Crystal	Symmetry	Case	Functional	Calculated energy gap [eV]	expt.
SrSiN2	I-42d	-	evGW0@PBEsol	4.85	SrSiN2 (P21/c): optical gap = 4.2 eV (roughly, at an unstated temperature)
ordered Li2S0.5Se0.5	P4/mmm, no. 123	-	DFT-HSE06	3.87	-
HgBe4S5	I-4m2, no. 119	-1% [110] uniaxial strain	DFT-HSE06	3.07	-
WAlC2	P3m1, no. 156	-	DFT-PBEsol	0.00	-
ordered Ta0.5Nb0.5WC	Pm, no. 6	-	HISS	0.00	-
Na2AgNbO4	I-42m, no. 121	-	DFT-HSE06	3.39	-
BaAl3Si	I4mm, no. 107	-	DFT-HSE06	0.00	-
FrCdCl3	Pm-3m, no. 221	-	DFT-r2SCAN	2.45	-
gamma-titanium aluminide	P4/mmm, no. 123	-1% [001] uniaxial strain	optB88-vdW	0.00	unstrained TiAl (phase not stated): band gap = 0 eV (metallic, no gap)
ordered Fr3TeSe0.5S0.5	P3, no. 143	-	TM	1.46	-
V6N	P-31m	-	r2SCAN+rVV10	0.00	-
KSePTe	Cc, no. 9	-	DFT-HSE06	1.83	-